Calculated properties

ordered Hf<sub>0.5</sub>Zr<sub>1.5</sub>Ag in No. 99 by HSE06 => formation energy -0.11 eV/atom
ordered In<sub>0.75</sub>Ga<sub>0.25</sub>P in No. 6 by HLE16 => computed band gap 1.24 eV; vs experiment: In0.75Ga0.25P (P63mc): band gap 1.6 eV (nanostructure, 10 K, photoluminescence assigned to band-to-band emission)
Hf<sub>2</sub>Co in No. 140 by SCAN+rVV10 => volume 17.1 Å³/atom
BeHgS<sub>2</sub> in No. 31 by LDA => volume 18.4 Å³/atom
Y<sub>2</sub>CuSn in No. 123 by PBEsol => lowest optical phonon at the zone centre (negative if imaginary) 17.52 cm⁻¹
MgLuCu3Ag in R3m, on the lattice of MgScCu3Ag by HSE12s => computed band gap 0.00 eV
Fe<sub>7</sub>Ni in No. 229 by EAM (force field) (remark: without LO-TO splitting) => highest zone-center phonon frequency 317 cm-1
CoSnF<sub>6</sub> in No. 148 by r²SCAN+SOC => net magnetic moment 0.37 μB/atom
ordered CsBaAs<sub>0.5</sub>Sb<sub>0.5</sub> in No. 99, at p = 0.5 GPa by PET-OMAD-S (machine-learned potential) => volume 45.6 Å³/atom
CdInGaSe2Te2 in C2, +1.2% uniaxial strain along [001] by AM05 => computed smallest direct gap 0.951 eV
ordered Sr<sub>2.5</sub>Ca<sub>0.5</sub>MgAg<sub>2</sub> in No. 139, lattice parameters set to BaSr<sub>5</sub>Mg<sub>2</sub>Ag<sub>4</sub> values by rMS-RPBEl => density of states within about 0.4 eV of the Fermi level 0.771 states/eV per atom
SnGe5C2 in R3m, -0.75% biaxial strain in the (0001) plane by PET-OMAD-S (machine-learned potential) (remark: without LO-TO splitting) => highest zone-center phonon frequency 803 cm-1
MnP-type iridium monosilicide in No. 62 by PBEsol => volume 14.0 Å³/atom; vs experiment: volume 13.99 Å³/atom (diffraction)
Mg2HgN2 in I4/mmm by PET-OMat-S (machine-learned potential) => formation energy -0.28 eV/atom
AgBi<sub>2</sub>PO<sub>6</sub> in No. 10 by HSE06 => volume 14.0 Å³/atom
V<sub>4</sub>FeW<sub>3</sub> in No. 229, [110]–[001] shear strain: +3.6% by HSE06 => density of states within about 0.2 eV of the Fermi level 0.368 states/eV per atom, energy relative to the unstrained cell 3.818 meV/atom, shear stress 3.090 GPa
GaN<sub>4</sub> in No. 2 by TM => density of states within about 0.4 eV of the Fermi level 0.217 states/eV per atom
IrPSe in No. 31 by PBEsol => lowest optical phonon at the zone centre (negative if imaginary) 118.1 cm⁻¹, mean electronic relative permittivity 16.18, mean lattice thermal conductivity at 300 K 54.08 W/(m K), mean lattice thermal conductivity at 300 K with a single isotope of each element 56.23 W/(m K), long-wavelength refractive index (mean over directions) 4.023
ordered Sn<sub>0.25</sub>Ge<sub>0.375</sub>Si<sub>0.375</sub> in No. 38 by HISS => computed band gap 0.70 eV
CdGa<sub>2</sub>Se<sub>4</sub> (cadmium gallium selenide) in No. 111 by evGW0@r²SCAN => computed band gap 2.26 eV; vs experiment: CdGa2Se4 (I-4): band gap 2.43 eV (single crystal, photoelectric measurements)
antiperovskite Sc<sub>3</sub>TlC by LDA => volume 17.6 Å³/atom
FeCr2S4 in C2/m by PET-OMat-S (machine-learned potential) (remark: without LO-TO splitting) => highest zone-center phonon frequency 397 cm-1; vs experiment: FeCr2S4 (cubic spinel, Fd-3m): highest zone-centre phonon 380 cm⁻¹ (single crystal, FIR reflectivity)
CsWBr<sub>6</sub> (cesium hexabromotungstate(V)) in No. 166, biaxial ε<sub>∥</sub> = +4.5%, (0001) plane by r²SCAN => strain normal to the (0001) plane -1.356 %
Ag<sub>2</sub>GaScS<sub>4</sub> in No. 82 by r²SCAN => density 4.166 g/cm³, mean distance to the nearest neighbour 2.372 Å, lattice constant a 5.732 Å, lattice constant c 11.13 Å, mean distance from the Sc site to its 4 nearest neighbours 2.456 Å
AgIBr6 in Fm-3m by LDA => bulk modulus 30 GPa
BaMg3La2 in P4/mmm, -3% uniaxial strain along [110] by HSE06 => density of states within about 0.2 eV of the Fermi level 0.815 states/eV per atom, energy relative to the unstrained cell 4.731 meV/atom, uniaxial stress, positive in tension -1.297 GPa
Ga3P2Sb in I-4m2 by r²SCAN => computed smallest direct gap 0.811 eV; vs experiment: Ga3P2Sb (alloy, F-43m): band gap 1.65 eV (film)
LiAlSnPbO6 in R3 by PBEsol => volume 11.1 Å³/atom
PtGeS<sub>2</sub>Se in No. 12 by rVV10 => formation energy -0.39 eV/atom
LaLu<sub>3</sub>O<sub>6</sub> in No. 31, biaxial ε<sub>∥</sub> = +2%, (100) plane by SevenNet-0 (machine-learned potential) => volume 13.3 Å³/atom
LuSi2TaO8 in I-4m2, on the lattice of LaSi2TaO8 by B1WC => computed band gap 4.51 eV
Hf<sub>2</sub>VS<sub>2</sub>Se<sub>4</sub> in No. 156, lattice parameters set to Hf<sub>2</sub>ZrS<sub>2</sub>Se<sub>4</sub> values by vdW-DF-cx => density of states within about 0.2 eV of the Fermi level 0.454 states/eV per atom, spin polarisation near the Fermi level 83.67 %, largest spin moment on one atom 1.480 μB